DFT results

At the LDA level, a neutral P-site vacancy (site 2 of 3) in GaAl5P6 (P-4m2, tetragonal) (vs. pure elements, 48 atoms/cell) (remark: doubtful: it includes the strain energy of another functional's geometry) shows an energy of formation of 4.27 eV. According to PBEsol, a neutral N self-interstitial in ZrWN2 (P-6m2, hexagonal) (vs. pure elements, 32 atoms/cell) has an energy of formation of -1.16 eV. At the r2SCAN+rVV10 level, InNiSn (F-43m, cubic) shows an electronic DOS in a window of about ±0.4 eV centered on the Fermi energy of 0.347 states/eV per atom. According to HSE06, Fe3GaSi2 (P6/mmm) (remark: doubtful: it includes the strain energy of another functional's geometry) has a ΔE_f of -0.04 eV atom⁻¹. At the PBEsol level, Ti2TaNi (P4/mmm) (remark: doubtful: it relaxed to a cell whose proportions differ from the given one's by over 8%) shows an electronic DOS in a window of about ±0.4 eV centered on the Fermi energy of 1.016 states/eV per atom. According to r2SCAN, La3CSb (Pm-3m, cubic) has an incompressibility of 67 GPa. According to r2SCAN+D3(BJ), Nb5Ru(110) (P4/mmm, tetragonal) (4.5 Å thin film) has an electronic DOS in a window of about ±0.2 eV centered on the Fermi energy of 1.146 states/eV per atom. At the PBEsol level, a neutral Ti-on-Ta antisite in Ti2TaNbC3 (R3m) (28-atom cell) shows an electronic DOS in a window of about ±0.4 eV centered on the Fermi energy of 0.542 states/eV per atom. According to r2SCAN, Pt3Sn4(001) (C2/m, monoclinic) (10.8 Å thin film) has a mean distance to the closest neighbouring atom of 2.677 Å, a distance between the top and bottom atomic planes of the slab of 8.791 Å and a shortest nearest-neighbor distance of 2.619 Å. According to PBEsol, ordered Sn3.5Ge0.5Si3C (Pm, monoclinic) has a volume per atom of 23.4 Å³ per atom. At the HSE06 level, a 2D sheet of CaS2O6 shows an ionisation energy of 9.26 eV. According to EAM (force field), FePdNi3(100) (P-1, triclinic) (8.2 Å thin film) has a surface formation energy of 1.92 J/m2. According to r2SCAN+SOC, the (001) surface of HfPo (Fm-3m) (8.9 Å film) has a calculated E_gap of 0.00 eV. At the PBEsol level, ordered Si0.5Sn0.5(110) (P4322, tetragonal) (H-terminated 8.5 Å slab) shows an electron affinity of 3.72 eV. At the HISS level, Hf2AlSi2(100) (Immm, orthorhombic) (5.7 Å thin film) shows an electronic DOS in a window of about ±0.2 eV centered on the Fermi energy of 0.570 states/eV per atom. According to PET-MAD-S 1.6 (machine-learned potential), WRuB4 (P-6m2) has a ΔE_f of -0.36 eV atom⁻¹. According to HSE06+D3(BJ), a 2D sheet of ordered GaSe0.5S0.5 (Pm, monoclinic) (1-layer-thick film) has a calculated E_gap of 3.11 eV. According to TM, Be substituting for Cu (site 1 of 2) in Cu3AsSe4 (I-42m, tetragonal) (sublattice concentration 1/12) has an electronic DOS in a window of about ±0.4 eV centered on the Fermi energy of 0.392 states/eV per atom. At the PBEsol level, Ca3Mg4Y2(0001) (P-3m1, trigonal) (10.2 Å thin film) (remark: doubtful) shows an electronic DOS in a window of about ±0.2 eV centered on the Fermi energy of 1.026 states/eV per atom. At the HSE06 level, Ta5Au(100) (Cmmm, orthorhombic) (6.9 Å thin film) shows a workfunction of 4.23 eV. At the HSE06 level, the (001) surface of Ta6Mo5Co (Immm) (6.7 Å film) shows a net spin moment of 0.13 μB/atom. At the PBEsol level, SrMg5Pd2(010) (Immm, orthorhombic) (8.2 Å thin film) (remark: doubtful) shows an electronic DOS in a window of about ±0.2 eV centered on the Fermi energy of 0.484 states/eV per atom. At the PBEsol level, CaSc2Pt3(101) (P4/mmm, tetragonal) (12.4 Å thin film) (remark: doubtful) shows an electronic DOS in a window of about ±0.2 eV centered on the Fermi energy of 0.602 states/eV per atom. At the HISS level, the (110) surface of rutile MgF2 (P42/mnm) (16.4 Å film) shows an electron affinity of 1.96 eV. According to HISS+SOC, RuRhZnSn(110) (F-43m, cubic) (8.7 Å thin film) has a workfunction of 4.74 eV. According to HSE06, a 2D sheet of CoSI (C2/m, monoclinic) (1-layer-thick film) has a calculated direct band gap of 1.899 eV. At the HSE06 level, Ba2VN3 (Cmcm) shows a calculated max. energy gap near E_F of 1.798 eV and a calculated highest occupied to lowest unoccupied eigenvalue gap of 1.798 eV. According to r2SCAN+rVV10, P substituting for N (6-fold site) in Mg3MnN3 (Cmcm, orthorhombic) (sublattice concentration 1/12) has a net μ_spin per cell of 0.000 Bohr magnetons and a maximum site-projected spin moment of 1.741 Bohr magnetons. At the r2SCAN-L level, a neutral Nb-site vacancy (site 1 of 3) in NbVC (P3m1, trigonal) (vs. pure elements, 36 atoms/cell) (remark: doubtful: it includes the strain energy of another functional's geometry) shows an energy of formation of 4.20 eV. According to HISS+SOC, trirutile-type MgBi2O6 has a calculated highest occupied to lowest unoccupied eigenvalue gap of 2.384 eV. According to PET-OMat-S (machine-learned potential), a neutral Te self-interstitial in Ag5BiTe6 (C2/m, monoclinic) (vs. pure elements, 36 atoms/cell) has an energy of formation of 0.91 eV. Measurements on NiBr2 (R-3m) find a volume of 24.21 Å³/atom (diffraction). At the r2SCAN+rVV10 level, nickelous bromide (P21/c, monoclinic) shows a volume per atom of 23.5 Å³ per atom.